First-principles data

With r2SCAN meta-GGA, we obtain for the (20-21) LaMg3Ga2 surface [P6/mmm, #191] an electron work function of 3.51 eV. With r2SCAN, for the best-conducting or the mean polarisation, we obtain for MgTi2O4 [R3m, #160] (remark: above a zero of ε1 at 0.41 eV that is too damped to count) an energy of the first plasmon for the polarisation of highest conductivity or averaged over polarisations of 1.85 eV. With r2SCAN+rVV10, we obtain for K2Bi8Se13 [C2/m, #12] a density of 6.71 g/cm^3, a signed distance to the hull of all other phases (positive above) of -4 meV atom⁻¹ and a cohesive energy of 3.11 eV/atom. With r2SCAN meta-GGA, we obtain for Pb11Ta5O26 [C2/m, #12] a density of 9.56 g/cm^3, a signed distance to the hull of all other phases (positive above) of 29 meV atom⁻¹, a cohesive energy of 5.46 eV/atom and a total DOS at the Fermi energy of 0.02 per eV per atom. With r2SCAN meta-GGA, we obtain for BaRh2Ga2 [I4/mmm, #139] a redness minus yellowness (a* − b*) of 5.5. With r2SCAN meta-GGA, we obtain for NaAlF4 (sodium tetrafluoroaluminate) [Cmcm, #63] an average volume per atom of 11.8 Å³/atom. When it is measured, the volume is 11.86 Å³/atom (293 K, diffraction). Calculations on Ag2MnSiS4 [I-4, #82] with HSE06 hybrid DFT yield a calculated smallest valence-to-conduction band separation at the same k-point of 3.08 eV and a calculated band gap with SOC of 2.88 eV. With r2SCAN meta-GGA, we obtain for Hf2ZrN2 [R-3m] a magnetic moment per atom of 0.00 Bohr magnetons per atom. Calculations on the (1 1 0) LiY6Ni2 surface [Immm, #71] with r2SCAN meta-GGA yield an electron work function of 3.05 eV. Calculations on the (1 1 0) BaPdS2 surface [Cmcm, #63] with r2SCAN+rVV10 yield a surface energy γ of 0.53 J/m2. With r2SCAN meta-GGA, we obtain for MgGaON [Pca21] an average volume per atom of 11.7 Å³/atom. With r2SCAN meta-GGA, we obtain for CsH2PO2 [Pnma] a modulus of rigidity (G) of 3 GPa and an E of 9 GPa. With r2SCAN meta-GGA, we obtain for the (1 0 0) rocksalt quicklime surface [Fm-3m, #225] a surface energy γ of 0.79 J/m2. Measurements on CaO (Fm-3m) find a mean surface energy of 1.31 J/m² (heat of solution). Calculations on the (1 0 3) Cs2In7Sb surface [P-4m2, #115] with r2SCAN+rVV10 yield a surface energy γ of 0.54 J/m2. Calculations on Ti5VC3 [C2/m] with r2SCAN meta-GGA yield a calculated electronic band gap of 0.00 eV. With Boltzmann equation in r2SCAN, with Ga's mass set to 300, we obtain for Ga2GeSe [I-42d, #122] (temperature: 300, mass of: Ga, mass: 300.0) a r2SCAN Boltzmann-transport lattice thermal conductivity κ_lat at 300 K, averaged over x, y and z, with the mass of one element artificially changed of 7.49 W/m·K, a maximum directional κ_L at 300 K from the r2SCAN phonon Boltzmann transport equation with one element's mass modified of 7.64 W/m·K, a minimum over directions of the lattice thermal conductivity κ_l at 300 K from r2SCAN Boltzmann transport with mass substitution on one element of 7.19 W/m·K, a lattice thermal conductivity anisotropy κ_max/κ_min at 300 K with one element's mass changed (BTE, r2SCAN) of 1.06, a direction-averaged κ_L at 300 K without isotope scattering (r2SCAN phonon BTE, modified atomic mass for one element) of 7.77 W/m·K and a mean relative phonon linewidth at 300 K (BTE, r2SCAN, one element's mass changed) of 0.63 %. Calculations on Cu2CdSiTe2S2 [C2, #5] with HSE06 hybrid DFT yield a calculated smallest valence-to-conduction band separation at the same k-point of 1.66 eV. With r2SCAN meta-GGA, we obtain for Heusler Co2NbSn a bulk modulus B of 188 GPa. With r2SCAN+rVV10, we obtain for La5RhGa2 [Pbam, #55] a magnetic moment per atom of 0.00 Bohr magnetons per atom. With r2SCAN+rVV10, we obtain for CuHg2GaS4 [I-4, #82] a bulk modulus B of 74 GPa. Calculations on the (1 1 2) face of kusachiite (copper bismuth oxide) with r2SCAN meta-GGA yield a surface energy γ of 0.60 J/m2. With r2SCAN meta-GGA, we obtain for In4GeSe4 [Pa-3, #205] a modulus of rigidity (G) of 17 GPa and an E of 43 GPa. Calculations on B2 Mg0.5Hg0.5 with r2SCAN meta-GGA yield an average volume per atom of 20.4 Å³/atom. Measurements on it find a volume of 20.35 Å³/atom (diffraction). With GGA-PBEsol, we obtain for Tm3B5O12 [Pmna, #53] an average volume per atom of 9.0 Å³/atom.